Relaxed structures from a DFT study of Ni on Zr's site in ZrO2 (P42/nmc)

They can include metastable forms and reference structures, such as a clean host or a free molecule. Learned potentials proposed many of the starting structures, and made any amorphous part.

A periodic cell (NiO40Zr19, charge +3, net moment 1 μB), relaxed in HSE06 with forces of up to 0.20 eV/Å left:
60
Lattice="3.6008 7.2017 -5.2272 3.6008 7.2017 5.2272 7.2017 -3.6008 -5.2272" pbc="T T T"
O 9.836 2.733 -8.101
O 8.025 4.468 -7.638
Zr 9.804 4.488 -6.634
Zr 6.292 4.471 -6.549
O 10.246 2.833 -5.488
O 6.167 6.228 -5.543
O 13.49 10.019 -5.488
O 6.314 2.794 -5.397
O 10.027 6.21 -5.346
O 8.175 4.49 -5.05
O 11.917 8.042 -4.962
O 8.246 1.007 -4.948
O 8.096 8.028 -4.94
Zr 8.16 -0.809 -3.956
Zr 4.364 6.278 -4.017
Zr 8.07 2.741 -3.87
Zr 8.16 6.246 -3.947
Zr 8.017 9.832 -3.905
Zr 11.635 9.937 -3.945
Zr 4.577 2.733 -3.794
Zr 11.595 6.547 -3.607
O 6.295 6.255 -2.984
O 9.905 2.619 -2.873
O 2.715 2.724 -2.892
O 6.292 10.178 -2.887
O 6.351 -0.999 -2.795
O 6.322 2.805 -2.797
O 9.809 9.8 -2.825
O 9.783 6.477 -2.715
O 8.006 0.963 -2.355
O 8.151 4.515 -2.387
O 4.514 4.552 -2.379
O 4.572 7.931 -2.387
O 8.17 11.838 -2.417
O 4.559 0.9 -2.276
O 7.881 8.097 -2.31
O 11.688 8.14 -2.271
Ni 6.218 7.558 -1.762
Zr 6.275 11.868 -1.437
Zr 2.649 0.885 -1.347
Zr 6.334 4.4 -1.287
Zr 2.764 4.553 -1.28
Zr 6.318 0.799 -1.217
Zr 9.899 4.621 -1.244
Zr 9.729 8.192 -1.227
O 5.983 8.91 -0.502
O 6.213 6.329 -0.429
O 2.721 2.699 -0.278
O 6.412 2.605 -0.216
O 9.945 6.374 -0.174
O 0.921 0.942 0.245
O 4.592 4.416 0.243
O 7.769 11.548 0.188
O 8.024 4.58 0.252
O 5.069 8.503 0.304
O 8.285 8.176 0.374
Zr 4.536 6.162 1.321
Zr 8.18 6.387 1.333
O 6.333 6.462 2.256
O 4.409 8.199 2.804

A periodic cell (NiO40Zr19, charge +6), relaxed in HSE06 with forces of up to 0.31 eV/Å left:
60
Lattice="3.6008 7.2017 -5.2272 3.6008 7.2017 5.2272 7.2017 -3.6008 -5.2272" pbc="T T T"
O 9.974 2.845 -7.974
O 10.083 5.899 -7.927
O 7.977 4.39 -7.573
Zr 6.116 4.453 -6.556
Zr 9.93 7.859 -6.475
Zr 9.633 4.406 -6.402
O 6.033 2.602 -5.46
O 6.196 6.258 -5.498
O 13.381 9.94 -5.404
O 9.982 2.709 -5.272
O 9.917 6.145 -5.259
O 8.073 1.01 -5.153
O 4.363 4.55 -5.099
O 7.962 4.434 -5.001
O 8.042 8.021 -5.046
O 11.798 7.951 -5.039
Zr 8.015 -0.767 -4.12
Zr 4.431 6.324 -4.058
Zr 4.48 2.836 -3.993
Zr 8.125 9.81 -4.005
Zr 11.737 9.827 -3.963
Zr 8.026 2.683 -3.878
Zr 7.966 6.316 -3.87
Zr 11.618 6.299 -3.768
Zr 4.647 -1.188 -3.624
O 2.737 2.396 -3.069
O 6.172 9.558 -3.131
O 6.119 6.771 -2.869
O 9.921 9.803 -2.888
O 6.249 2.672 -2.825
O 9.736 2.683 -2.698
O 9.841 6.395 -2.711
O 8.03 0.772 -2.491
O 4.5 4.459 -2.535
O 11.844 8.054 -2.483
O 7.947 11.601 -2.506
O 4.617 0.596 -2.395
O 7.971 4.628 -2.396
O 8.069 8.225 -2.395
Ni 6.376 8.375 -1.817
Zr 2.743 0.862 -1.408
Zr 10.027 8.155 -1.434
Zr 6.262 4.184 -1.332
Zr 2.828 4.618 -1.284
Zr 9.799 4.567 -1.262
Zr 6.171 11.707 -1.295
O 4.636 8.134 -1.126
O 6.627 9.779 -0.67
O 2.748 2.767 -0.402
O 6.647 7.267 -0.326
O 6.327 2.489 -0.234
O 9.738 6.435 -0.072
O 4.708 4.578 0.119
O 0.761 0.964 0.23
O 7.893 4.509 0.214
O 4.896 7.982 0.206
O 7.636 7.662 0.299
Zr 4.329 6.146 1.527
O 6.231 6.205 2.31
O 4.376 8.055 2.798

A periodic cell (NiO40Zr19, charge +6), relaxed in HSE06 with forces of up to 0.61 eV/Å left:
60
Lattice="3.6008 7.2017 -5.2272 3.6008 7.2017 5.2272 7.2017 -3.6008 -5.2272" pbc="T T T"
O 9.97 2.858 -7.957
O 10.072 5.888 -7.924
O 7.949 4.406 -7.588
Zr 6.108 4.437 -6.543
Zr 9.914 7.874 -6.471
Zr 9.57 4.409 -6.404
O 6.043 2.609 -5.46
O 6.194 6.246 -5.499
O 13.385 9.924 -5.393
O 9.976 2.718 -5.276
O 9.904 6.15 -5.271
O 8.076 1.007 -5.135
O 4.356 4.532 -5.096
O 8.034 8.026 -5.059
O 7.944 4.427 -5.013
O 11.791 7.949 -5.031
Zr 8.034 -0.785 -4.118
Zr 4.419 6.303 -4.065
Zr 4.453 2.805 -4.001
Zr 8.117 9.817 -4.016
Zr 11.717 9.844 -3.962
Zr 8.014 2.681 -3.864
Zr 7.955 6.318 -3.879
Zr 11.587 6.342 -3.72
Zr 4.635 -1.165 -3.649
O 2.708 2.41 -3.056
O 6.168 9.577 -3.098
O 6.11 6.767 -2.86
O 9.91 9.805 -2.888
O 6.236 2.674 -2.828
O 9.724 2.656 -2.689
O 9.815 6.399 -2.705
O 8.014 0.765 -2.483
O 4.491 4.459 -2.529
O 11.828 8.057 -2.465
O 7.943 11.613 -2.505
O 4.606 0.607 -2.394
O 7.973 4.615 -2.41
O 8.092 8.228 -2.447
Ni 6.445 8.351 -1.806
Zr 2.726 0.858 -1.412
Zr 10.027 8.151 -1.41
Zr 6.26 4.193 -1.348
Zr 2.83 4.623 -1.272
Zr 6.161 11.69 -1.294
Zr 9.798 4.561 -1.24
O 4.683 8.128 -1.077
O 6.658 9.763 -0.664
O 6.889 7.19 -0.468
O 2.74 2.768 -0.397
O 6.327 2.502 -0.236
O 9.8 6.399 -0.095
O 4.698 4.589 0.118
O 0.782 0.941 0.237
O 7.917 4.498 0.209
O 4.775 8.043 0.202
O 7.775 7.73 0.293
Zr 4.313 6.142 1.548
O 6.221 6.234 2.293
O 4.357 8.057 2.797

A periodic cell (NiO40Zr19, charge +6, net moment 2 μB), relaxed in DD-RSH-CAM with forces of up to 0.15 eV/Å left:
60
Lattice="3.6008 7.2017 -5.2272 3.6008 7.2017 5.2272 7.2017 -3.6008 -5.2272" pbc="T T T"
O 9.994 2.835 -7.992
O 10.036 5.953 -7.895
O 7.974 4.357 -7.561
Zr 6.09 4.441 -6.57
Zr 9.667 4.401 -6.363
O 5.983 2.58 -5.46
O 6.2 6.245 -5.549
O 13.374 9.965 -5.401
O 9.933 2.636 -5.291
O 9.815 6.223 -5.268
O 8.037 0.968 -5.092
O 4.355 4.541 -5.088
O 8.016 8.048 -5.112
O 7.997 4.408 -4.97
O 11.861 7.906 -5.024
Zr 4.44 6.323 -4.073
Zr 8.046 9.856 -4.082
Zr 7.981 -0.78 -4.027
Zr 8.067 2.668 -3.872
Zr 4.534 2.847 -3.898
Zr 8.03 6.295 -3.937
Zr 11.714 9.808 -3.923
Zr 11.59 6.272 -3.761
Zr 4.611 -1.21 -3.611
O 6.157 9.606 -3.158
O 6.177 6.768 -2.979
O 9.852 9.738 -2.887
O 6.3 2.711 -2.799
O 9.77 2.694 -2.708
O 9.879 6.368 -2.679
O 4.61 0.679 -2.476
O 4.557 4.479 -2.513
O 8.164 8.196 -2.533
O 7.927 11.6 -2.477
O 8.033 0.816 -2.449
O 8.011 4.656 -2.369
O 11.837 8.098 -2.437
Ni 6.349 8.296 -1.866
Zr 2.766 0.872 -1.423
Zr 10.082 8.12 -1.365
Zr 6.291 0.694 -1.259
Zr 6.329 4.206 -1.3
Zr 2.845 4.621 -1.331
Zr 6.164 11.845 -1.298
Zr 9.828 4.627 -1.232
O 4.554 8.145 -1.063
O 6.698 9.743 -0.661
O 6.792 7.026 -0.602
O 2.825 2.778 -0.467
O 6.372 2.491 -0.231
O 9.728 6.426 -0.072
O 4.734 4.585 0.141
O 0.743 0.979 0.299
O 7.908 4.486 0.251
O 7.466 7.561 0.302
O 4.598 8.053 0.347
Zr 4.351 6.193 1.489
O 6.331 9.68 2.118
O 6.226 6.173 2.31
O 4.42 8.069 2.88

A periodic cell (NiO40Zr19, charge +5, net moment 1 μB), relaxed in DD-RSH-CAM with forces of up to 0.15 eV/Å left:
60
Lattice="3.6008 7.2017 -5.2272 3.6008 7.2017 5.2272 7.2017 -3.6008 -5.2272" pbc="T T T"
O 9.972 2.835 -8.022
O 10.06 5.954 -7.956
O 8.009 4.422 -7.549
Zr 6.121 4.454 -6.587
Zr 9.694 4.431 -6.394
O 6.221 6.272 -5.569
O 5.991 2.607 -5.498
O 13.362 9.968 -5.446
O 9.933 2.659 -5.344
O 9.869 6.215 -5.308
O 8.027 0.989 -5.111
O 4.411 4.576 -5.077
O 8.003 4.427 -4.98
O 11.861 7.928 -5.028
O 8.004 8.04 -5.023
Zr 8.034 -0.785 -4.085
Zr 4.478 6.298 -4.033
Zr 8.082 9.804 -3.979
Zr 8.052 2.676 -3.89
Zr 4.478 2.856 -3.95
Zr 7.958 6.285 -3.9
Zr 11.727 9.834 -3.947
Zr 11.557 6.279 -3.773
Zr 4.622 -1.173 -3.662
O 6.147 9.588 -3.088
O 6.265 2.711 -2.855
O 6.159 6.464 -2.903
O 9.907 9.844 -2.904
O 9.789 2.657 -2.771
O 9.815 6.371 -2.734
O 8.029 0.829 -2.459
O 4.457 4.408 -2.486
O 11.779 8.08 -2.455
O 7.936 11.596 -2.463
O 4.589 0.637 -2.372
O 8.034 4.557 -2.362
O 8.083 8.204 -2.43
Ni 6.395 8.258 -1.805
Zr 2.735 0.878 -1.397
Zr 6.274 4.207 -1.359
Zr 9.987 8.148 -1.423
Zr 6.298 0.693 -1.266
Zr 2.765 4.586 -1.32
Zr 9.809 4.606 -1.253
Zr 6.158 11.85 -1.319
O 4.646 8.112 -1.116
O 6.68 9.848 -0.536
O 2.728 2.765 -0.41
O 6.919 7.121 -0.419
O 6.344 2.496 -0.267
O 9.762 6.391 -0.129
O 4.717 4.576 0.138
O 0.802 0.94 0.307
O 7.904 4.482 0.251
O 4.647 8.054 0.294
O 7.664 7.75 0.398
Zr 4.362 6.164 1.44
O 6.295 9.676 2.138
O 6.225 6.177 2.269
O 4.392 8.087 2.86

A periodic cell (NiO40Zr19, charge +5, net moment 5 μB), relaxed in DD-RSH-CAM with forces of up to 0.12 eV/Å left:
60
Lattice="3.6008 7.2017 -5.2272 3.6008 7.2017 5.2272 7.2017 -3.6008 -5.2272" pbc="T T T"
O 9.962 2.825 -8.02
O 10.056 5.954 -7.955
O 8.004 4.427 -7.558
Zr 6.131 4.459 -6.585
Zr 9.669 4.425 -6.391
O 5.997 2.608 -5.504
O 6.202 6.26 -5.54
O 13.366 9.957 -5.445
O 9.934 2.658 -5.335
O 9.86 6.209 -5.298
O 8.044 0.994 -5.12
O 4.368 4.546 -5.086
O 7.995 4.431 -4.98
O 11.86 7.912 -5.038
O 8.003 8.046 -5.029
Zr 8.03 -0.771 -4.092
Zr 4.449 6.294 -4.055
Zr 4.487 2.843 -3.956
Zr 8.1 9.808 -3.982
Zr 11.729 9.829 -3.951
Zr 8.049 2.678 -3.902
Zr 7.971 6.322 -3.88
Zr 11.575 6.267 -3.774
Zr 4.616 -1.166 -3.675
O 6.166 9.648 -3.116
O 6.26 2.708 -2.857
O 6.123 6.592 -2.902
O 9.911 9.859 -2.909
O 9.775 2.665 -2.763
O 9.843 6.325 -2.728
O 8.019 0.831 -2.47
O 4.482 4.426 -2.492
O 11.78 8.077 -2.468
O 8.136 8.152 -2.454
O 7.94 11.608 -2.457
O 8 4.591 -2.358
O 4.591 0.631 -2.348
Ni 6.356 8.263 -1.849
Zr 9.971 8.146 -1.454
Zr 2.735 0.867 -1.397
Zr 6.304 0.677 -1.266
Zr 6.272 4.184 -1.343
Zr 2.769 4.593 -1.323
Zr 6.155 11.84 -1.331
Zr 9.813 4.615 -1.245
O 4.615 8.048 -1.085
O 6.65 9.786 -0.603
O 2.726 2.761 -0.45
O 6.349 2.482 -0.257
O 6.978 7.159 -0.346
O 9.769 6.404 -0.132
O 4.723 4.565 0.15
O 0.772 0.949 0.316
O 7.917 4.475 0.251
O 4.644 8.035 0.327
O 7.719 7.812 0.462
Zr 4.36 6.164 1.457
O 6.306 9.665 2.12
O 6.23 6.181 2.281
O 4.403 8.065 2.874

A periodic cell (NiO40Zr19, charge +2), relaxed in DD-RSH-CAM with forces of up to 0.28 eV/Å left:
60
Lattice="3.6008 7.2017 -5.2272 3.6008 7.2017 5.2272 7.2017 -3.6008 -5.2272" pbc="T T T"
O 9.939 2.889 -8.062
O 10.005 5.969 -8.113
O 7.938 4.481 -7.622
Zr 9.668 4.532 -6.562
Zr 6.202 4.533 -6.514
O 6.268 6.345 -5.587
O 6.258 2.739 -5.52
O 13.526 9.863 -5.519
O 10.036 2.818 -5.428
O 10.04 6.226 -5.429
O 8.109 1.032 -5.055
O 4.506 4.533 -5.057
O 8.09 4.541 -5.019
O 11.809 8.047 -5.007
O 8.114 8.1 -4.858
Zr 8.061 -0.748 -4.065
Zr 4.466 2.801 -3.986
Zr 4.433 6.247 -4.045
Zr 8.03 9.934 -3.965
Zr 11.674 9.865 -3.962
Zr 8.019 2.761 -3.897
Zr 7.96 6.308 -3.863
Zr 11.581 6.402 -3.804
O 6.229 10.178 -3.094
O 6.175 6.044 -3.019
O 9.82 2.584 -2.87
O 6.254 2.815 -2.916
O 9.789 6.516 -2.86
O 9.825 9.722 -2.934
O 7.941 0.89 -2.411
O 4.353 4.43 -2.431
O 8.138 4.505 -2.371
O 11.768 8.086 -2.415
O 8.114 11.744 -2.446
O 4.586 0.739 -2.282
O 7.84 8.073 -2.114
Zr 2.691 0.92 -1.452
Zr 6.238 4.53 -1.436
Zr 9.816 8.143 -1.357
Zr 6.214 11.621 -1.444
Zr 2.702 4.627 -1.267
Zr 6.297 0.876 -1.207
Zr 9.841 4.481 -1.214
O 4.85 8.078 -1.193
Ni 6.667 8.073 -0.734
O 6.675 9.862 -0.501
O 2.695 2.742 -0.433
O 6.671 6.278 -0.418
O 6.386 2.69 -0.3
O 9.923 6.348 -0.268
O 4.568 4.535 0.18
O 4.984 8.098 0.217
O 8.216 4.436 0.294
O 8.112 8.087 0.32
O 0.899 0.93 0.411
Zr 8.105 6.202 1.311
Zr 4.399 6.196 1.393
O 6.258 6.392 2.237
O 6.275 9.674 2.161
O 4.359 8.118 2.829

A periodic cell (NiO40Zr19, charge +2), relaxed in DD-RSH-CAM with forces of up to 0.16 eV/Å left:
60
Lattice="3.6008 7.2017 -5.2272 3.6008 7.2017 5.2272 7.2017 -3.6008 -5.2272" pbc="T T T"
O 9.981 2.898 -8.083
O 10.003 5.951 -8.139
O 7.951 4.427 -7.641
Zr 6.215 4.532 -6.534
Zr 9.682 4.532 -6.542
O 6.287 6.32 -5.586
O 6.299 2.716 -5.546
O 9.918 6.308 -5.479
O 13.548 9.856 -5.521
O 9.9 2.763 -5.441
O 8.08 0.973 -5.069
O 4.529 4.488 -5.085
O 8.093 4.531 -5.034
O 11.732 8.121 -5.024
O 8.077 8.142 -4.819
Zr 4.476 6.222 -4.066
Zr 8.086 -0.785 -4.026
Zr 4.467 2.774 -3.966
Zr 8.046 2.747 -3.943
Zr 8.055 6.309 -3.918
Zr 11.66 6.432 -3.902
Zr 11.693 9.916 -3.942
O 2.677 2.494 -2.995
O 6.225 6.057 -3.039
O 6.278 10.096 -3.047
O 9.82 2.589 -2.877
O 6.272 2.798 -2.928
O 9.905 6.451 -2.894
O 9.789 9.671 -2.947
O 4.388 4.449 -2.47
O 8.112 11.721 -2.469
O 7.968 0.866 -2.417
O 8.159 4.521 -2.392
O 11.812 8.137 -2.434
O 4.58 0.754 -2.274
O 7.928 7.889 -2.149
Zr 6.268 4.577 -1.476
Zr 2.695 0.92 -1.395
Zr 10.004 8.135 -1.353
Zr 6.224 11.62 -1.436
Zr 2.739 4.636 -1.298
Zr 6.293 0.942 -1.225
Zr 9.86 4.482 -1.242
O 4.713 8.055 -1.095
Ni 6.567 8.088 -0.659
O 2.75 2.775 -0.405
O 6.596 6.289 -0.352
O 6.308 2.764 -0.305
O 9.943 6.334 -0.288
O 6.43 9.902 -0.337
O 4.55 4.623 0.127
O 8.229 4.455 0.27
O 4.587 8.1 0.336
O 8.118 8.102 0.337
O 0.965 0.927 0.417
Zr 4.455 2.844 1.156
Zr 8.115 6.221 1.31
Zr 4.411 6.242 1.419
O 6.28 6.343 2.268
O 4.416 8.034 2.892

A periodic cell (NiO40Zr19, charge +1, net moment 3 μB), relaxed in DD-RSH-CAM with forces of up to 0.15 eV/Å left:
60
Lattice="3.6008 7.2017 -5.2272 3.6008 7.2017 5.2272 7.2017 -3.6008 -5.2272" pbc="T T T"
O 9.878 2.756 -8.073
O 8.048 4.496 -7.588
Zr 6.289 4.57 -6.526
Zr 9.859 4.556 -6.463
O 6.284 2.748 -5.592
O 9.837 2.702 -5.506
O 6.081 6.388 -5.534
O 9.916 6.413 -5.496
O 13.724 10.005 -5.475
O 8.018 1.024 -5.029
O 4.399 4.365 -5.038
O 8.123 4.612 -5.012
O 11.898 8.119 -4.993
O 8.016 8.151 -5.024
Zr 4.508 2.559 -4.031
Zr 11.684 6.314 -3.95
Zr 8.106 -0.622 -3.881
Zr 8.089 2.818 -3.95
Zr 4.452 6.009 -3.867
Zr 8.052 6.407 -3.911
Zr 8.106 9.922 -3.939
Zr 11.711 9.895 -3.922
O 4.779 8.092 -3.624
O 2.712 2.55 -2.997
O 6.271 2.758 -2.966
O 6.306 5.957 -2.991
O 6.353 10.269 -2.993
O 9.889 2.654 -2.903
O 9.842 6.375 -2.892
O 9.889 9.748 -2.948
O 6.328 -1.017 -2.85
O 4.587 0.89 -2.424
O 8.044 0.922 -2.387
O 8.111 4.425 -2.382
O 4.39 4.473 -2.375
O 11.727 8.048 -2.392
O 7.949 8.075 -2.366
O 8.202 11.775 -2.384
O 4.735 8.091 -2.197
Zr 2.787 0.928 -1.453
Zr 6.258 4.55 -1.366
Zr 9.829 4.461 -1.377
Zr 6.359 11.638 -1.356
Zr 6.309 0.954 -1.322
Zr 2.625 4.53 -1.289
Zr 9.892 8.071 -1.347
Ni 6.489 8.043 -1.185
O 6.342 9.715 -0.375
O 2.462 2.66 -0.332
O 6.326 2.694 -0.313
O 10.14 6.164 -0.261
O 6.27 6.378 -0.343
O 4.492 4.499 0.222
O 8.083 4.486 0.23
O 8.302 7.973 0.212
O 4.245 8.111 0.366
Zr 8.155 6.218 1.306
Zr 4.494 6.3 1.292
O 6.347 6.391 2.271
O 4.48 8.091 3.025

A periodic cell (NiO40Zr19), relaxed in DD-RSH-CAM with forces of up to 0.15 eV/Å left:
60
Lattice="3.6008 7.2017 -5.2272 3.6008 7.2017 5.2272 7.2017 -3.6008 -5.2272" pbc="T T T"
O 9.951 2.816 -8.129
O 8.099 4.479 -7.536
Zr 10.08 4.487 -6.621
Zr 6.341 4.491 -6.495
O 6.283 6.334 -5.558
O 6.15 2.653 -5.516
O 10.054 2.749 -5.516
O 10.021 6.205 -5.468
O 13.466 9.929 -5.511
O 4.435 4.536 -4.972
O 8.163 0.948 -4.932
O 8.037 4.454 -4.931
O 11.728 8.096 -4.905
O 8.151 8.055 -4.848
Zr 8.171 -0.824 -3.899
Zr 8.104 2.702 -3.85
Zr 4.469 2.778 -3.939
Zr 8.033 6.225 -3.898
Zr 4.525 6.31 -3.936
Zr 11.667 6.339 -3.877
Zr 8.083 9.898 -3.937
Zr 11.703 9.903 -3.912
O 6.272 5.909 -3.048
O 6.332 10.295 -3.049
O 6.377 -1.046 -2.879
O 2.678 2.639 -2.935
O 9.931 2.625 -2.923
O 6.275 2.776 -2.924
O 9.828 6.448 -2.878
O 9.856 9.787 -2.901
O 4.575 0.844 -2.28
O 8.031 0.948 -2.301
O 4.398 4.43 -2.344
O 8.175 4.456 -2.301
O 11.711 8.126 -2.31
O 8.208 11.773 -2.344
O 4.826 8.106 -2.114
O 7.779 8.098 -2.108
Zr 2.702 0.9 -1.395
Zr 6.261 4.499 -1.389
Zr 9.732 8.117 -1.394
Zr 6.345 11.707 -1.39
Zr 2.666 4.513 -1.267
Zr 6.32 0.871 -1.202
Zr 9.886 4.53 -1.202
Ni 6.304 8.101 -0.81
O 6.274 6.293 -0.433
O 6.331 9.911 -0.433
O 2.721 2.669 -0.331
O 6.341 2.674 -0.285
O 9.785 6.398 -0.241
O 4.567 4.468 0.254
O 8.077 4.507 0.323
O 0.851 0.949 0.376
O 4.841 8.11 0.377
O 7.758 8.095 0.381
Zr 4.535 6.225 1.288
Zr 8.139 6.263 1.351
O 6.325 6.363 2.291
O 4.429 8.156 2.947

A periodic cell (NiO40Zr19), relaxed in DD-RSH-CAM with forces of up to 0.11 eV/Å left:
60
Lattice="3.6008 7.2017 -5.2272 3.6008 7.2017 5.2272 7.2017 -3.6008 -5.2272" pbc="T T T"
O 9.93 2.799 -8.14
O 8.028 4.482 -7.601
Zr 6.279 4.475 -6.516
Zr 9.818 4.538 -6.543
O 6.334 2.688 -5.533
O 9.868 2.721 -5.532
O 6.322 6.279 -5.543
O 9.818 6.338 -5.545
O 13.568 9.845 -5.522
O 8.074 0.927 -5.007
O 4.569 4.456 -4.998
O 8.126 4.482 -5.004
O 11.62 8.145 -4.967
O 4.593 8.08 -4.698
O 8.005 8.13 -4.704
Zr 8.115 -0.817 -3.961
Zr 8.093 6.231 -3.954
Zr 4.489 2.695 -3.935
Zr 8.103 2.705 -3.924
Zr 4.534 6.187 -3.936
Zr 11.726 6.364 -3.921
Zr 11.705 9.902 -3.907
Zr 8.072 10.026 -3.947
O 6.319 6.046 -2.988
O 6.288 10.151 -2.992
O 6.346 -1.089 -2.933
O 2.71 2.608 -2.911
O 6.293 2.725 -2.928
O 9.914 2.671 -2.928
O 9.872 6.478 -2.934
O 9.872 9.787 -2.919
O 8.044 0.933 -2.365
O 4.454 4.484 -2.38
O 8.166 4.466 -2.363
O 11.781 8.112 -2.382
O 8.156 11.715 -2.383
O 4.54 0.855 -2.23
O 4.644 8.061 -1.993
O 7.965 8.118 -1.973
Zr 6.304 4.576 -1.378
Zr 6.304 11.633 -1.382
Zr 2.705 0.901 -1.288
Zr 6.328 0.975 -1.264
Zr 9.883 4.432 -1.259
Zr 2.727 4.541 -1.292
Zr 9.986 8.075 -1.319
Ni 6.296 8.104 -0.823
O 2.679 2.728 -0.324
O 6.233 2.761 -0.3
O 9.987 6.269 -0.316
O 6.335 6.209 -0.225
O 6.267 10.001 -0.228
O 4.429 4.554 0.225
O 8.182 4.462 0.263
O 4.45 8.13 0.343
O 8.145 8.075 0.342
Zr 8.081 6.244 1.308
Zr 4.517 6.311 1.299
O 6.298 6.385 2.323
O 4.469 8.134 3.002

A periodic cell (NiO40Zr19, charge -1, net moment 3 μB), relaxed in DD-RSH-CAM with forces of up to 0.11 eV/Å left:
60
Lattice="3.6008 7.2017 -5.2272 3.6008 7.2017 5.2272 7.2017 -3.6008 -5.2272" pbc="T T T"
O 9.928 2.784 -8.14
O 8.099 4.462 -7.552
Zr 6.349 4.498 -6.543
Zr 9.988 4.504 -6.531
O 6.334 2.741 -5.538
O 9.875 2.658 -5.538
O 6.302 6.286 -5.548
O 9.884 6.351 -5.549
O 13.475 9.897 -5.518
O 8.051 0.89 -4.93
O 4.399 4.47 -4.929
O 8.157 4.508 -4.93
O 8.056 8.119 -4.905
O 11.778 8.079 -4.931
Zr 8.114 -0.904 -3.923
Zr 4.504 2.687 -3.919
Zr 8.104 2.698 -3.926
Zr 4.515 6.273 -3.912
Zr 8.095 6.301 -3.923
Zr 11.68 6.288 -3.937
Zr 8.091 9.927 -3.913
Zr 11.704 9.9 -3.917
O 6.304 6.043 -2.987
O 6.303 10.158 -2.987
O 6.328 -1.02 -2.92
O 2.682 2.647 -2.94
O 9.91 2.637 -2.913
O 6.298 2.763 -2.913
O 9.881 6.42 -2.919
O 9.879 9.817 -2.913
O 4.521 0.901 -2.297
O 8.056 0.922 -2.304
O 4.449 4.482 -2.298
O 8.153 4.48 -2.306
O 4.668 8.095 -2.268
O 7.94 8.105 -2.267
O 11.711 8.141 -2.325
O 8.159 11.719 -2.298
Zr 2.704 0.899 -1.31
Zr 6.303 0.946 -1.291
Zr 2.659 4.5 -1.315
Zr 9.905 4.45 -1.29
Zr 6.3 4.582 -1.322
Ni 6.304 8.099 -1.306
Zr 9.822 8.096 -1.303
Zr 6.306 11.618 -1.322
O 2.705 2.712 -0.321
O 6.336 2.701 -0.291
O 9.926 6.248 -0.322
O 6.313 6.459 -0.35
O 6.296 9.74 -0.35
O 0.949 0.879 0.321
O 4.607 4.528 0.299
O 8.03 4.521 0.296
O 4.25 8.099 0.367
O 8.357 8.101 0.367
Zr 4.502 6.311 1.307
Zr 8.128 6.312 1.291
O 6.322 6.353 2.287
O 4.486 8.099 2.93

A periodic cell (NiO40Zr19, charge -2, net moment 2 μB), relaxed in DD-RSH-CAM:
60
Lattice="3.6008 7.2017 -5.2272 3.6008 7.2017 5.2272 7.2017 -3.6008 -5.2272" pbc="T T T"
O 9.925 2.723 -8.141
O 8.126 4.478 -7.516
Zr 10.057 4.507 -6.602
Zr 6.364 4.495 -6.486
O 6.306 2.674 -5.551
O 9.926 6.292 -5.568
O 9.901 2.723 -5.55
O 6.311 6.34 -5.543
O 13.517 9.87 -5.524
O 8.128 8.097 -4.953
O 8.175 0.895 -4.886
O 4.547 4.508 -4.919
O 8.03 4.504 -4.886
O 11.63 8.121 -4.892
Zr 11.691 6.297 -3.958
Zr 8.147 -0.917 -3.91
Zr 4.473 2.716 -3.936
Zr 8.104 2.699 -3.901
Zr 4.519 6.323 -3.921
Zr 8.063 6.314 -3.908
Zr 8.088 9.876 -3.922
Zr 11.705 9.9 -3.89
O 6.285 6.018 -2.997
O 6.322 10.183 -2.997
O 6.332 -0.943 -2.943
O 2.67 2.641 -2.924
O 6.285 2.706 -2.938
O 9.923 2.694 -2.937
O 9.879 6.342 -2.944
O 9.883 9.878 -2.913
O 4.617 8.1 -2.366
O 7.992 8.099 -2.366
O 4.526 0.901 -2.324
O 8.079 0.956 -2.272
O 4.426 4.428 -2.292
O 8.132 4.447 -2.273
O 11.684 8.122 -2.289
O 8.182 11.773 -2.292
Zr 2.705 0.899 -1.372
Zr 9.753 8.092 -1.375
Zr 6.306 0.937 -1.281
Zr 2.644 4.504 -1.259
Zr 6.264 4.541 -1.344
Zr 9.904 4.461 -1.282
Zr 6.346 11.659 -1.344
Ni 6.305 8.1 -1.055
O 2.694 2.659 -0.316
O 6.288 2.73 -0.296
O 6.31 6.228 -0.272
O 9.882 6.307 -0.34
O 6.294 9.972 -0.272
O 0.875 0.9 0.275
O 4.455 4.491 0.309
O 8.173 4.479 0.334
O 4.45 8.095 0.306
O 8.154 8.106 0.306
Zr 4.535 6.282 1.292
Zr 8.12 6.303 1.27
O 6.338 6.358 2.303
O 4.484 8.097 2.904

A periodic cell (NiO40Zr19, charge -3, net moment 1 μB), relaxed in DD-RSH-CAM:
60
Lattice="3.6008 7.2017 -5.2272 3.6008 7.2017 5.2272 7.2017 -3.6008 -5.2272" pbc="T T T"
O 9.878 2.515 -8.184
O 8.201 4.559 -7.542
Zr 6.391 4.509 -6.507
Zr 10.004 4.523 -6.549
O 6.433 2.677 -5.608
O 9.775 2.72 -5.607
O 9.861 6.336 -5.591
O 13.543 9.831 -5.557
O 6.348 6.346 -5.516
O 8.089 8.143 -5.041
O 8.17 0.861 -4.887
O 4.647 4.487 -4.904
O 8.036 4.537 -4.888
O 11.531 8.121 -4.897
Zr 8.14 -0.992 -3.948
Zr 4.425 2.722 -3.901
Zr 8.104 2.699 -3.944
Zr 4.514 6.318 -3.908
Zr 11.681 6.304 -3.934
Zr 8.069 6.387 -3.945
Zr 8.094 9.88 -3.909
Zr 11.705 9.899 -3.935
O 6.336 -0.725 -2.966
O 6.262 2.659 -2.981
O 9.946 2.741 -2.981
O 6.305 6.087 -2.968
O 9.875 6.125 -2.965
O 6.302 10.115 -2.968
O 9.931 10.091 -2.958
O 2.645 2.734 -2.847
O 4.349 8.075 -2.553
O 8.261 8.126 -2.553
O 4.46 0.943 -2.374
O 8.117 1.051 -2.257
O 4.458 4.427 -2.277
O 8.093 4.351 -2.258
O 11.608 8.046 -2.313
O 8.151 11.778 -2.277
Zr 6.296 0.961 -1.359
Zr 9.914 4.436 -1.359
Zr 6.273 4.554 -1.36
Zr 6.337 11.646 -1.359
Zr 2.703 0.898 -1.329
Zr 2.617 4.489 -1.281
Zr 9.804 8.074 -1.319
O 9.946 6.261 -0.363
Ni 6.303 8.1 -0.352
O 2.659 2.653 -0.289
O 6.263 2.767 -0.329
O 6.333 6.138 -0.146
O 6.274 10.061 -0.146
O 0.916 0.853 0.186
O 4.358 4.512 0.323
O 8.273 4.476 0.329
O 4.319 8.085 0.281
O 8.286 8.115 0.283
Zr 4.582 6.277 1.327
Zr 8.13 6.293 1.293
O 6.362 6.268 2.38
O 4.548 8.058 2.852
